DFT results

According to r2SCAN+D3(BJ), C6Cl4O2 (P21/c) (+0.75% biaxial strain in the (001) plane) (remark: doubtful) has an electron effective mass of 3.85 m0.

At the AM05 level, Cs2NaMnH6 (P-3m1) shows a formation energy per atom of -0.09 eV/atom.

At the PBEsol+DMFT level, Ir3Fe3Ni (Cmcm) shows a long-time d-shell moment in the paramagnet (maximum over sites) of 2.187 Bohr magnetons and a largest equal-time local magnetic moment of any d shell of 2.553 Bohr magnetons.

According to Stillinger-Weber (force field), CdZn3S4 (I-42m) has an elastic stiffness coefficient c44 of 29.76 GPa, a VRH Poisson's ratio of 0.332, an aggregate compressional wave velocity VP of 5.261 km/s, an isotropic aggregate VS of 2.638 km/s and a Debye temperature from elastic constants of 319.3 K.

Measurements on unstrained TaB2 (P6/mmm) find a Debye temperature of 545 K. According to rev-vdW-DF2, AlB2-type TaB2 (P6/mmm) (constrained to the MoB2 lattice) has a Debye temperature from elastic constants of 641.0 K.

As measured, AgCNS (C2/c) has a band gap of 3.4 eV (powder, nanostructure, diffuse reflectance). At the GW (G0W0@r2SCAN) level, AgCNS (C2/c) (+2.25% shear strain between [100] and [010]) shows a theoretical band gap of 3.79 eV.

At the r2SCAN+D3(BJ) level, Hf3S4SeTe (P3m1) (+1.6% biaxial strain in the (0001) plane) shows an electronic DOS in a window of about ±0.2 eV centered on the Fermi energy of 0.191 states/eV per atom, a ΔE vs. the undeformed cell of 4.497 meV atom⁻¹ and an avg. in-plane stress (+ = tension) of 2.123 GPa.

According to PET-OMAD-S+D3(BJ) (machine-learned potential), Sr2OTe (P4/nmm) (pressure: 4 GPa) has a volume per atom of 23.5 Å^3/atom.